First-principles data

Crystal; Space group; System; Theory; Remark; Result; measured
cubic Ba; Im-3m; -; r²SCAN; -; ΔH_f 0.00 eV atom⁻¹; -
orthorhombic LaAcO2Te; Cmmm; -; r²SCAN; -; m_e* 0.66 m_0; -
rhombohedral NaAsTe2; R-3m; -; HSE06; -; calculated energy band gap 1.21 eV; -
alpha-PbO; P4/nmm; -; r2SCAN+rVV10; -; magnetic moment 0.00 Bohr magnetons per atom; -
Cs2B4O7; P-1; -; r2SCAN+rVV10; -; ΔH_f -2.57 eV atom⁻¹; -
tetragonal TlReO4; I-42m; -; r²SCAN; -; ΔH_f -1.62 eV atom⁻¹; -
cubic Ba2YNbO6; Fm-3m; -; G0W0 from r2SCAN; -; "lowest direct E_g^QP (G0W0 from r2SCAN) 4.90 eV; lowest direct bandgap relative to the fundamental bandgap (one-shot GW from r2SCAN) 0.00 eV"; band gap 3.8 eV (powder, diffuse reflectance)
hexagonal Li3BO3; P63/m; -; PBEsol, harmonic; -; "minimum PBEsol ω_opt at Γ (< 0 if imaginary) 137 cm-1; PBEsol maximum zone-center phonon frequency without the nonanalytic term 1286 cm-1; lowest phonon frequency at cell-doubling q-points (PBEsol, negative if imaginary) 64 cm-1; PBEsol frequency of the most unstable phonon mode (negative, or 0 if no mode is unstable) 0 cm-1; ω_max (PBEsol phonons) 1364 cm-1; PBEsol mean phonon frequency ⟨ω⟩ 509 cm-1"; -
tetragonal LiBe2BS4; I-4; -; r²SCAN; -; "theoretical density 2.35 g cm⁻³; energy relative to the most stable decomposition products 77 meV atom⁻¹; E_coh per atom 4.39 eV atom⁻¹"; -
YNi2Zn3; P6/mmm; element: Y; a learned potential, harmonic, on a structure that the potential relaxed and DFT didn't; -; "wavenumber of the lowest-lying q = 0 optical phonon computed with an ML potential (negative for an unstable mode) 93 cm-1; ω_max(Γ) (MLIP, no LO-TO splitting) 282 cm-1; lowest phonon frequency at cell-doubling wavevectors from a machine-learning potential (negative if imaginary) 76 cm-1; imaginary soft-mode frequency from an ML potential (most negative value, 0 if none) 0 cm-1; upper limit of the phonon spectrum predicted by an ML potential 302 cm-1; MLIP-predicted mean phonon wavenumber 156 cm-1"; -
rocksalt TiC; Fm-3m; -; PBEsol; -; "lowest principal resistivity ρ_min at room temperature (phonon scattering only) 12.49 μΩ·cm; resistivity anisotropy ρ_max/ρ_min 1.00; phonon-limited electrical resistivity at 77 K from the Ziman formula 0.42 μΩ·cm; temperature coefficient of the phonon-limited resistivity at room temperature 0.57 % per K; τ_Drude(300 K) 30.3 fs; PBEsol plasma energy 3.59 eV"; -
tetragonal BaBiBr; P4/nmm; -; r²SCAN; -; "theoretical density 6.58 g cm⁻³; energy relative to the most stable decomposition products 11 meV atom⁻¹; E_coh per atom 3.57 eV atom⁻¹; DOS at E_F 0.09 per eV per atom"; -
KZnAlN2; P3m1; temperature: 300; Boltzmann equation in PET-MAD, on a structure that the potential relaxed and DFT didn't; -; "wave-like tunneling fraction of κ_L at room temperature from the Boltzmann transport equation with a machine learning potential 1 %; proportion of heat-carrying phonon scattering due to 4-phonon interactions at room temperature (Peierls-Boltzmann equation, machine-learning force field) 8 %; thermal-conductivity-weighted median phonon mean free path at room temperature from the BTE with a machine-learning interatomic potential 17.1 nm"; -
Ba(SCN)2; C2/m; -; r²SCAN; -; "theoretical density 2.68 g cm⁻³; E_coh per atom 5.23 eV atom⁻¹"; -
monoclinic Rb2O2H(OH)·H2O; Pm; -; HSE06; -; calculated minimum direct band gap 4.85 eV; -
β-Mg3As2; P-3m1; -; r²SCAN; without LO-TO splitting; highest-frequency Γ mode without LO–TO splitting 291 cm-1; -
orthorhombic K2AuSb; Cmcm; start: r²SCAN; GW (G0W0 from r2SCAN); -; calculated energy band gap 1.88 eV; -
orthorhombic YC4; Cmcm; -; r²SCAN; -; "theoretical density 4.00 g cm⁻³; energy relative to the most stable decomposition products 90 meV atom⁻¹; E_coh per atom 7.07 eV atom⁻¹; DOS at E_F 0.12 per eV per atom"; -
tetragonal BeInN; P4/nmm; -; r2SCAN+rVV10; -; ΔH_f -0.52 eV atom⁻¹; -
trigonal Hg2AuSbF6; P312; -; r2SCAN+rVV10; -; magnetic moment 0.00 Bohr magnetons per atom; -
orthorhombic Tl3InCl4; Pmm2; -; r2SCAN+rVV10; -; static dielectric constant ε_0 40.0; -
monoclinic Rb2(IO3)(NO3); Cm; -; r²SCAN; -; magnetic moment 0.00 Bohr magnetons per atom; -
cubic Na2PdZnH6; Fm-3m; -; PBEsol; -; volume per atom 9.4 A^3/atom; -
Ca3Au5; P-62m; wavelength: 633, thickness: 10; PBEsol; -; "smallest principal plasma frequency ħω_p 4.77 eV; middle principal plasma frequency normalised by the highest 1; 633 nm reflectivity 58 %; −ε_1/ε_2 at 633 nm 0.87; lightness L* 81; a* (+ red, − green) -5"; -
Cu3PS4; I-42m; -; r2SCAN, of the electrons alone; -; "index of refraction (n) 3.019; birefringence magnitude 0.043"; -
orthorhombic CsPbI3; Cmcm; -; r2SCAN+rVV10; -; magnetic moment 0.00 Bohr magnetons per atom; -
trigonal Co2Ga3; P-3m1; -; r²SCAN; the magnetic order is undecided; "maximum on-site magnetic moment 0.71 μ_B; μ_0M_s 0.23 T; unsigned degree of spin polarisation at E_F 43 %; magnetic energy difference ΔE = E_other − E_FM (lowest-energy other order) 1 meV per magnetic atom"; -
Na2Be3Al2F14; P21; -; r2SCAN+rVV10; -; ΔH_f -3.58 eV atom⁻¹; -
monoclinic NaAsS2; C2/c; -; PBEsol; -; calculated energy band gap 1.09 eV; NaAsS2 (P21/c): band gap 2.23 eV
cubic perovskite TlMnCl3; Pm-3m; -; r2SCAN+rVV10; -; volume per atom 24.5 A^3/atom; -
orthorhombic CsLa2CuSe4; Cmcm; -; r2SCAN+rVV10; -; ΔH_f -1.83 eV atom⁻¹; -
tetragonal LiAlTe2; I-42d; -; r2SCAN+rVV10; -; ΔH_f -0.83 eV atom⁻¹; -